Computed values

## Cu₂SbBr in R-3m
PET-OMat-S (machine-learned potential) results
single-crystal elastic constant C44: 14.28 GPa
ν (Hill average): 0.357
longitudinal wave velocity of the polycrystalline aggregate: 3.463 km s⁻¹
isotropic aggregate VS: 1.633 km s⁻¹
Debye temperature derived from elastic moduli: 202.0 K

## CaPbS₂ in R-3m
SevenNet-0 (machine-learned potential) results
single-crystal elastic constant C44: 35.25 GPa

## ordered W₀.₅Mo₀.₅N in P6₃/mmc
PET-OMat-S (machine-learned potential) results
single-crystal elastic constant C44: 221.2 GPa
ν (Hill average): 0.254
longitudinal wave velocity of the polycrystalline aggregate: 7.247 km s⁻¹
isotropic aggregate VS: 4.160 km s⁻¹
Debye temperature derived from elastic moduli: 634.5 K

## LiBiO₃ in R-3c
MACE-MPA-0 (machine-learned potential) results
single-crystal elastic constant C44: 55.77 GPa

## NaLaPb₂O₆ in P4/mmm
MACE-MPA-0 (machine-learned potential) results
single-crystal elastic constant C44: 37.73 GPa
ν (Hill average): 0.317
longitudinal wave velocity of the polycrystalline aggregate: 5.060 km s⁻¹
isotropic aggregate VS: 2.618 km s⁻¹
Debye temperature derived from elastic moduli: 351.3 K

## CuAu-ordered In₀.₅Ga₀.₅Sb
LDA results
single-crystal elastic constant C44: 32.95 GPa
ν (Hill average): 0.281
Vickers hardness (empirical model): 3.877 GPa
longitudinal wave velocity of the polycrystalline aggregate: 3.834 km s⁻¹
isotropic aggregate VS: 2.116 km s⁻¹
Debye temperature derived from elastic moduli: 223.5 K

## Li2NbBiO6 in R3
SevenNet-l3i5 (machine-learned potential) results
single-crystal elastic constant C44: 8.15 GPa
ν (Hill average): 0.371
longitudinal wave velocity of the polycrystalline aggregate: 4.100 km s⁻¹
isotropic aggregate VS: 1.855 km s⁻¹
Debye temperature derived from elastic moduli: 269.2 K

## hexagonal close-packed Pt
PET-OMat-S (machine-learned potential) results
single-crystal elastic constant C44: 25.54 GPa
ν (Hill average): 0.443
longitudinal wave velocity of the polycrystalline aggregate: 3.727 km s⁻¹
isotropic aggregate VS: 1.190 km s⁻¹
Debye temperature derived from elastic moduli: 161.0 K
expt.: Pt (Fm-3m): Poisson's ratio 0.39 (298 K), longitudinal speed of sound 4.075 km/s (298 K), transverse speed of sound 1730 m/s, or 1.73 km/s (293 K), Debye temperature 230 K (moderate-temperature value)

## ordered MgSn₀.₅Ge₀.₅O₃ in R3
PET-OMat-S (machine-learned potential) results
single-crystal elastic constant C44: 68.33 GPa
ν (Hill average): 0.268
longitudinal wave velocity of the polycrystalline aggregate: 7.062 km s⁻¹
isotropic aggregate VS: 3.974 km s⁻¹
Debye temperature derived from elastic moduli: 593.9 K

## Bi₄Te₂Se in R-3m
GFN1-xTB (tight binding) results
single-crystal elastic constant C44: 70.22 GPa

## NbRu₂Al in P4/mmm
PET-OMAD-S (machine-learned potential) results
single-crystal elastic constant C44: 105.2 GPa
ν (Hill average): 0.279
longitudinal wave velocity of the polycrystalline aggregate: 6.358 km s⁻¹
isotropic aggregate VS: 3.523 km s⁻¹
Debye temperature derived from elastic moduli: 480.8 K

## Ni2NF in P-4m2
PET-OMAD-S (machine-learned potential) results
single-crystal elastic constant C44: 35.17 GPa
ν (Hill average): 0.353
longitudinal wave velocity of the polycrystalline aggregate: 5.656 km s⁻¹
isotropic aggregate VS: 2.698 km s⁻¹
Debye temperature derived from elastic moduli: 420.0 K

## Cd2SSe in P-4m2
PET-OMAD-S (machine-learned potential) results
single-crystal elastic constant C44: 21.59 GPa
ν (Hill average): 0.375
longitudinal wave velocity of the polycrystalline aggregate: 3.769 km s⁻¹
isotropic aggregate VS: 1.687 km s⁻¹
Debye temperature derived from elastic moduli: 190.3 K

## AuAlGa in F-43m
LDA results
single-crystal elastic constant C44: 42.33 GPa
ν (Hill average): 0.376
longitudinal wave velocity of the polycrystalline aggregate: 4.142 km s⁻¹
isotropic aggregate VS: 1.845 km s⁻¹
Debye temperature derived from elastic moduli: 237.2 K

## MgMnC₂O₆ in R-3
PET-OMat-S (machine-learned potential) results
single-crystal elastic constant C44: 43.59 GPa
ν (Hill average): 0.273
longitudinal wave velocity of the polycrystalline aggregate: 7.189 km s⁻¹
isotropic aggregate VS: 4.019 km s⁻¹
Debye temperature derived from elastic moduli: 614.4 K

## Hf2CN in P4/mmm
SevenNet-l3i5 (machine-learned potential) results
single-crystal elastic constant C44: 136.3 GPa